Cs2CrF6 (Fm-3m): theory against experiment

Lattice constant a: expt.: 9 Å (cubic); 9.022 Å (diffraction); 9.02 Å (K2PtCl6 type) | calculated: r²SCAN 8.943 Å
Volume: expt.: 20.40 Å³/atom (diffraction) | calculated: SevenNet-l3i5 (machine-learned potential) 21.48 Å³/atom; BLYP 21.53 Å³/atom; r²SCAN 19.87 Å³/atom; GGA-PBEsol 19.59 Å³/atom; r2SCAN+U 19.97 Å³/atom